Simulation summary

(100)-oriented Cs2PbBrI3 surface (space group Immm), 8.8 Å thick film by DFT (PBEsol) -> EA 3.20 eV
(110)-oriented In2GeS surface (space group I-42d), 4.2 Å thick film by hybrid DFT (HSE06) -> surface energy 0.35 J/m²
(100)-oriented SrIr2Si2 surface (space group I4/mmm), 12.3 Å thick film by DFT (PBEsol) -> surface energy 1.84 J/m²
(10-10)-oriented MoBiF6 surface (space group R-3), 4.9 Å thick film by DFT (r2SCAN) -> avg. NN distance r_NN 2.067 Å, extent of the slab's atomic coordinates along the surface normal 4.175 Å, shortest nearest-neighbor distance 2.010 Å
Ga5NP3As (space group R3m) by DFT (PBEsol) -> elastic tensor component C44 44.36 GPa, VRH Poisson's ratio 0.276, hardness (Vickers, empirical estimate) 6.992 GPa, longitudinal sound speed in the polycrystalline material 5.653 km/s, polycrystalline transverse sound velocity 3.144 km/s, Debye temperature Θ_D from the average sound velocity 392.0 K
La3Ag2Al7 (space group R-3m), neutral antisite Al on the Ag sublattice (Al_Ag), 48-site supercell, all Δμ = 0 relative to the elemental phases by hybrid DFT (HSE06) (remark: doubtful: it includes the strain energy of another functional's geometry) -> defect formation enthalpy ΔH_f 0.22 eV
(11-20)-oriented Nb4AgSnC2 surface (space group P-6m2), 6.3 Å thick film by PET-MAD-S 1.6 (machine-learned potential) -> surface energy 2.20 J/m²
ZrNb4CrC6 (space group P2/m), neutral vacancy on the C sublattice (V_C) (site 1 of 4), 24 atoms/cell by MVS (remark: not the ground state; doubtful: the result may owe much to the strain of another method's geometry) -> M_tot per cell 4.068 Bohr magnetons, highest spin magnetic moment among all atomic sites 2.495 Bohr magnetons
Pt2Ni3CuAl6 (space group Cm), Ga substituting for Pt (Ga_Pt) (next to 8 Al, 1 Cu, 4 Ni and 1 Pt), 1 of 6 replaced by r2SCAN+rVV10 -> electronic density of states near the Fermi level (within about 0.4 eV) 0.264 states/eV per atom
SrH2S2 (space group P-3m1), atomically thin sheet, thickness 1 layer by DFT (LDA) -> E_vac − E_VBM 5.41 eV
Ti3Zn2O (space group P4132), (001) surface, 10.1 Å film by hybrid DFT (HSE06) -> calculated E_gap 0.00 eV
In5AlP4Sb2 (space group Pmm2), neutral antisite Sb on the In sublattice (Sb_In) (next to 3 P and 1 Sb), 24-site supercell, all Δμ = 0 relative to the elemental phases by PET-OMat-S (machine-learned potential) -> defect formation enthalpy ΔH_f 1.52 eV
ordered Zr0.5Ti0.5O2 (space group Pmc21) by revPBE0 -> calculated E_gap 5.15 eV; vs experiment: Zr0.5Ti0.5O2 (alloy, Pbcn): band gap = 3.65 eV (diffuse reflectance at room temperature)
TaWCr2 (space group P4/mmm), neutral vacancy on the Cr sublattice (V_Cr), 32 atoms/cell by hybrid DFT (HSE06) -> electronic density of states near the Fermi level (within about 0.4 eV) 0.595 states/eV per atom
LaRuPd2Al4 (space group R-3m), neutral N interstitial (N_i), 32 atoms/cell by DFT (LDA) -> electronic density of states near the Fermi level (within about 0.4 eV) 0.390 states/eV per atom
(110)-oriented ZnO2 surface (space group Pa-3), 5.2 Å thick film by DFT (PBEsol) -> surface energy 1.39 J/m²
Y3Sc2InN6 (space group C2/m), Zr substituting for Y (Zr_Y) (site 1 of 2), 1 of 9 replaced by hybrid DFT (HSE06) -> substitution energy -0.35 eV
BaAu2VSe4 (space group I222), (001) surface, 8.3 Å film by DFT (r2SCAN) -> avg. NN distance r_NN 2.509 Å, extent of the slab's atomic coordinates along the surface normal 7.121 Å, shortest nearest-neighbor distance 2.371 Å
rock-salt InSe (space group Fm-3m), V substituting for In, 25% V by SCAN -> electronic density of states near the Fermi level (within about 0.4 eV) 0.431 states/eV per atom, spin polarization near E_F 18.19 %, M_tot per cell 2.933 Bohr magnetons, highest spin magnetic moment among all atomic sites 2.658 Bohr magnetons
RhPt2Ga2 (space group P-3m1), (0001) surface, 10.4 Å film by DFT (LDA) -> WF 5.22 eV
LaCrAs2 (space group R-3m) by DFT (PBEsol) -> V/N 20.9 Å³ per atom
stannite-type Cu2HgSnTe4, Mn substituting for Hg (Mn_Hg), 1 of 4 replaced by MACE-MPA-0 (machine-learned potential) -> substitution energy 0.04 eV
La5IrGa2 (space group Pbam) by DFT (PBEsol) -> electronic density of states near the Fermi level (within about 0.4 eV) 1.079 states/eV per atom
(110)-oriented Ti3Cu surface (space group P4/mmm), 4.0 Å thick film by DFT (r2SCAN) -> calculated E_gap 0.00 eV
CdHgSSe (space group Cm), As substituting for S (As_S) (site 1 of 4), 1 of 8 replaced by DFT (r2SCAN) -> substitution energy 1.75 eV
ThPo2Br2 (space group C2/m) by DFT (PBEsol) -> unit-cell parameter a 7.231 Å, unit-cell parameter b 14.30 Å, cell length c 7.447 Å
tavorite LiFeSO4F (space group P-1), V substituting for S, 1 in 4 by r2SCAN+rVV10 (remark: doubtful) -> M_tot per cell 0.074 Bohr magnetons, highest spin magnetic moment among all atomic sites 3.701 Bohr magnetons
(10-10)-oriented Y6RuSb2 surface (space group P-62m), 21.1 Å thick film by DFT (r2SCAN) -> surface energy 0.84 J/m²
Zr5AlPb2 (space group C2/c), Ga substituting for Al, 1 in 4 by DFT (PBEsol) -> substitution energy -0.42 eV
HfZrMoN3 (space group P63mc), W substituting for Mo (W_Mo), 1 of 8 replaced by DFT (PBEsol) -> substitution energy 0.14 eV
ZnB2CrO6 (space group R-3), neutral B vacancy, 40-atom cell, from the pure elements by hybrid DFT (HSE06) (remark: doubtful: it includes the strain energy of another functional's geometry) -> defect formation enthalpy ΔH_f 7.89 eV
Ta10W (space group C2/m), (100) surface, 17.5 Å film by PET-MAD-S 1.6 (machine-learned potential) -> surface energy 2.94 J/m²